According to rVV10, Al5BN6 (P-62m) has a crystallographic density Dx of 2.611 g cm⁻³, a ⟨dNN⟩ of 1.702 Å, a cell length a of 5.277 Å, a c-axis length of 6.058 Å, an average distance from B to its 3 nearest neighbors of 1.524 Å and an average distance from Al to its 3 nearest neighbors of 1.811 Å. At the DFT (PBEsol) level, MnFeIn4O8 (F-43m) (remark: not the ground state) shows a crystallographic density Dx of 6.386 g cm⁻³, a ⟨dNN⟩ of 2.084 Å, a cell length a of 8.988 Å, an average distance from Fe to its 4 nearest neighbors of 2.028 Å and an average distance from Mn to its 4 nearest neighbors of 2.065 Å. According to DFT (PBEsol), ordered Sc2Al0.5Ga0.5YN4 (Fmmm) has a crystallographic density Dx of 5.127 g cm⁻³, a ⟨dNN⟩ of 2.184 Å, a cell length a of 6.312 Å, a lattice parameter b of 9.236 Å, a c-axis length of 12.59 Å and an average distance from Ga to its 6 nearest neighbors of 2.229 Å. At the DFT (PBEsol) level, caesium silver indium chloride double perovskite shows a crystallographic density Dx of 4.162 g cm⁻³, a ⟨dNN⟩ of 2.773 Å, a cell length a of 10.38 Å and an average distance from Cl to its 2 nearest neighbors of 2.596 Å. In the lab, it shows a = 10.481 Å (cubic double perovskite (elpasolite), powder XRD). According to DFT (PBEsol), ordered Al0.25In0.75N (P-43m) has a crystallographic density Dx of 6.322 g cm⁻³, a ⟨dNN⟩ of 2.008 Å, a cell length a of 4.824 Å, an average distance from In to its 4 nearest neighbors of 2.150 Å and an average distance from Al to its 4 nearest neighbors of 1.923 Å. According to DFT (PBEsol), ordered Mo0.5W0.5O3 (P4mm) has a crystallographic density Dx of 5.607 g cm⁻³, a ⟨dNN⟩ of 1.805 Å, a cell length a of 5.284 Å, a c-axis length of 3.986 Å, an average distance from W to its 6 nearest neighbors of 1.928 Å and an average distance from Mo to its 6 nearest neighbors of 1.923 Å. At the r2SCAN meta-GGA level, ordered Zn0.2Cd0.8S0.8Se0.2 (Cm) shows a crystallographic density Dx of 4.833 g cm⁻³, a ⟨dNN⟩ of 2.475 Å, a cell length a of 21.49 Å, a lattice parameter b of 4.103 Å, a c-axis length of 5.845 Å and a conventional unit-cell parameter β of 105.6 °. According to r2SCAN meta-GGA, ordered CdTe0.75Se0.25 (P-43m) has a crystallographic density Dx of 5.635 g cm⁻³, a ⟨dNN⟩ of 2.744 Å, a cell length a of 6.452 Å, an average distance from Te to its 4 nearest neighbors of 2.829 Å and an average distance from Se to its 4 nearest neighbors of 2.694 Å. At the DFT (PBE) level, ordered Sn0.25Ge0.75F2 (C2) shows a crystallographic density Dx of 3.571 g cm⁻³, a ⟨dNN⟩ of 1.941 Å, a cell length a of 7.486 Å, a lattice parameter b of 7.320 Å, a c-axis length of 8.294 Å and a conventional unit-cell parameter β of 90.93 °. According to DFT (PBEsol), La4N3HF2 (Pm) has a crystallographic density Dx of 6.253 g cm⁻³, a ⟨dNN⟩ of 2.427 Å, a cell length a of 6.051 Å, a lattice parameter b of 3.960 Å, a c-axis length of 7.056 Å and a conventional unit-cell parameter β of 90.86 °. At the DFT (PBE) level, HfTiN2O (Cc) shows a crystallographic density Dx of 7.668 g cm⁻³, a ⟨dNN⟩ of 1.963 Å, a cell length a of 9.049 Å, a lattice parameter b of 5.385 Å, a c-axis length of 5.763 Å and a conventional unit-cell parameter β of 123.5 °. According to DFT (PBEsol), ordered BeTe0.25Se0.75 (P-43m) has a crystallographic density Dx of 4.587 g cm⁻³, a ⟨dNN⟩ of 2.261 Å, a cell length a of 5.254 Å, an average distance from Te to its 4 nearest neighbors of 2.368 Å and an average distance from Se to its 4 nearest neighbors of 2.246 Å.